Computed values

BOF (boron oxyfluoride) [#62] by r²SCAN → magnetic moment 0.00 μB/atom
Cu3Au3Nb2Se8 [R3m], temperature: 600, bands: hse06, carriers: holes, doping: 19 by phonons at Γ and the response to a field (r2SCAN) → static dielectric constant εs (AMSET input) 7.9, effective phonon energy for polar optical scattering 13 meV
rock-salt yttrium monotelluride [#225] by r²SCAN → shear modulus of elasticity 25 GPa, Young's modulus E 66 GPa
Dy2MgSn2 [#127] by r²SCAN → average volume per atom 26.1 Å3/atom
Ag2Sc3AsTe4 [#166] by r²SCAN → magnetic moment 0.00 μB/atom
BiTeF(10-11) slab [#166] by r²SCAN → surface energy γ 0.24 J/m2
RbNaMgCl4 [Pmc21] by r²SCAN → r2SCAN phonon thermal conductivity in the a direction at 300 K from Boltzmann transport theory 1.54 W/m-K, phonon thermal conductivity along b at 300 K from r²SCAN Boltzmann transport calculations 0.67 W/m-K, c-axis lattice thermal conductivity at 300 K from the Boltzmann transport equation with r2SCAN 0.64 W/m-K, thermal-conductivity-weighted median phonon mean free path at 300 K from r2SCAN BTE calculations 7.3 nm, isotopically pure average lattice thermal conductivity at 300 K (r2SCAN, BTE) 0.95 W/m-K, Γ_4ph/Γ_total of heat-carrying phonons at 300 K (r2SCAN, BTE) 10.6 %
Ti8O13 [#148] by r2SCAN+U → magnetic moment 0.00 μB/atom
SrInGaAs2(20-21) slab [#186] by r²SCAN (remark: may be polar) → surface energy γ 0.72 J/m2
bronze-phase titania, temperature: 300 by r²SCAN → c-axis lattice thermal conductivity at 300 K from the Boltzmann transport equation with r2SCAN 7.30 W/m-K [lab value: TiO2 (rutile, P42/mnm): thermal conductivity 13 W/(m K) (along c, 273 K)]
ZnGeAs2 (zinc germanium arsenide) [#115] by r2SCAN+rVV10 → average volume per atom 22.2 Å3/atom [lab value: ZnGeAs2 (I-42d): volume 22.40 Å³/atom (diffraction)]
Os11IrSi12 [P1] by r²SCAN → crystallographic density Dx 13.44 g/cc, E_hull (compound itself excluded from the hull) 34 meV/atom, cohesive energy 6.72 eV per atom, electronic DOS g(EF) 0.30 per eV per atom
Mg2TiO3 [#194], temperature: 300 by r²SCAN → lattice thermal conductivity along the most conductive direction at 300 K (BTE, r2SCAN) 46.83 W/m-K, isotopically pure average lattice thermal conductivity at 300 K (r2SCAN, BTE) 47.51 W/m-K, Γ_4ph/Γ_total of heat-carrying phonons at 300 K (r2SCAN, BTE) 6.8 %, thermal-conductivity-weighted median phonon mean free path at 300 K from r2SCAN BTE calculations 29.0 nm, r2SCAN phonon thermal conductivity in the a direction at 300 K from Boltzmann transport theory 46.83 W/m-K, phonon thermal conductivity along b at 300 K from r²SCAN Boltzmann transport calculations 46.83 W/m-K
HfTaCAs [#187] by GGA-PBEsol → bulk modulus B0 213 GPa
Ca2YS3 [#164] by r²SCAN → magnetic moment 0.00 μB/atom
LiSc3Se4 [#166] by Meep, on r2SCAN → wire-grid polarizer extinction ratio at 248 nm 40.4 dB, WGP transmittance at 248 nm 43 %
TlIn3F6 [P4/mmm] by r2SCAN+rVV10 → signed spin polarisation of the current (majority +, minority −) 0.00 %, square root of the Fermi-surface average of v_F² 4.23 10⁵ m/s, ħω_p (minimum over directions) 1.18 eV, resistivity–mean free path product 41.4 10⁻¹⁶ Ω m², ρλ along the best axis 30.5 10⁻¹⁶ Ω m², ρλ figure of merit along the least favorable axis 143.7 10⁻¹⁶ Ω m²
MgTi5N6 [#12] by r²SCAN → formation energy per atom -1.84 eV per atom
PbBi2MgTi2O9 [#158], gap: HSE06, wavelength: 450, thickness: 500 by r2SCAN with independent particles and HSE06's gap → spread of the absorption onset energy E_onset between polarisations 0.01 eV, linear absorption coefficient at a wavelength of 450 nm 0.00 per μm, photovoltaic efficiency limit for an absorber thickness of 500 nm 0.0 %, high-frequency dielectric constant ε∞ in the independent-particle approximation 5.65, Abbe number 19.6
Sr2PdTiO5 [#63] by r²SCAN → crystallographic density Dx 5.75 g/cc, E_hull (compound itself excluded from the hull) 31 meV/atom, cohesive energy 5.69 eV per atom
ZrSn2O6 [#162] by r²SCAN → bulk modulus B0 202 GPa
Ge2TeSe [#160] by r2SCANh → computed Eg 0.84 eV
V2O5 [Ama2] by HSE → magnetic moment 0.00 μB/atom
LaRh3O6 [#63] by r²SCAN → r2SCAN phonon thermal conductivity in the a direction at 300 K from Boltzmann transport theory 27.97 W/m-K, phonon thermal conductivity along b at 300 K from r²SCAN Boltzmann transport calculations 35.13 W/m-K, c-axis lattice thermal conductivity at 300 K from the Boltzmann transport equation with r2SCAN 8.48 W/m-K, thermal-conductivity-weighted median phonon mean free path at 300 K from r2SCAN BTE calculations 39.5 nm, isotopically pure average lattice thermal conductivity at 300 K (r2SCAN, BTE) 23.88 W/m-K, Γ_4ph/Γ_total of heat-carrying phonons at 300 K (r2SCAN, BTE) 3.3 %